With DFT (r2SCAN), we obtain for intermetallic Ni2Pb3Bi4 [Pmn21] a volume of 28.8 A^3/atom.

With DFT (r2SCAN), we obtain for MoB2O6 [P-1] a volume of 13.9 A^3/atom.

Calculations on intermetallic ScTaAl2 [P4/mmm] with DFT (r2SCAN) yield a volume of 17.7 A^3/atom.

When Ba3Zr2S7 (I4/mmm) is measured, the volume is 26.55 Å³/atom (295 K, diffraction). With r2SCAN+rVV10, we obtain for the barium zirconium sulfide Ba3Zr2S7 [C2] a volume of 26.5 A^3/atom.

Calculations on Ba4Ni4SiO3(PO4)(P2O7)3 [P1] with r2SCAN+U yield a volume of 13.1 A^3/atom.

With DFT (r2SCAN), we obtain for the zirconium titanium carbide Zr4TiC5 [C2/m] a volume of 12.5 A^3/atom.

In the lab, Sr2CaTeO6 (P21/c) shows a volume of 13.91 Å³/atom (diffraction). With hybrid DFT (HSE06), we obtain for Sr2CaTeO6 [P21/c] a volume of 13.9 A^3/atom.

Calculations on intermetallic HfMnHg2 [P4/nmm] with DFT (r2SCAN) yield a volume of 20.1 A^3/atom.

With r2SCAN+rVV10, we obtain for MgIn2SnSb4 [I-42m] a volume of 34.5 A^3/atom.

Calculations on intermetallic ScNbFeAl3 [R3m] with DFT (r2SCAN) yield a volume of 16.1 A^3/atom.

Calculations on the strontium niobium oxide Sr5Nb2O10 [C2221] with DFT (r2SCAN) yield a volume of 15.4 A^3/atom.

Calculations on gallium tantalate [Cmmm] with DFT (r2SCAN) yield a volume of 10.9 A^3/atom.

With r2SCAN+rVV10, we obtain for the sodium titanium aluminum arsenide Na9Ti3AlAs8 [P1] a volume of 24.3 A^3/atom.

Calculations on the potassium neodymium telluride K2Nd18Te21 [P-3] with r2SCAN+rVV10 yield a volume of 32.9 A^3/atom.

With DFT (r2SCAN), we obtain for strontium telluride [F-43m] a volume of 51.6 A^3/atom.

With DFT (r2SCAN), we obtain for intermetallic Pt8Al [Cmmm] a volume of 15.1 A^3/atom.

With DFT (r2SCAN), we obtain for NbRh4Zn5 [Cmmm] a volume of 13.9 A^3/atom.

With r2SCAN+rVV10, we obtain for the barium hafnium sulfide Ba7Hf8S23 [Pc] a volume of 24.6 A^3/atom.

With DFT (r2SCAN), we obtain for In2TeS [R3m] a volume of 32.3 A^3/atom.

With r2SCAN+rVV10, we obtain for LaAsS [P21/m] a volume of 23.9 A^3/atom.

With r2SCANh, we obtain for K4Cu2Te2S [C2/c] a volume of 35.0 A^3/atom.

With r2SCAN+rVV10, we obtain for K2ThRu4Si2P2 [I4/mmm] a volume of 23.3 A^3/atom.

Calculations on MgGaS2Cl [P-3m1] with r2SCAN+rVV10 yield a volume of 21.1 A^3/atom.

With DFT (r2SCAN), we obtain for the thulium tantalum carbide Tm6Ta5C11 [C2/m] a volume of 12.9 A^3/atom.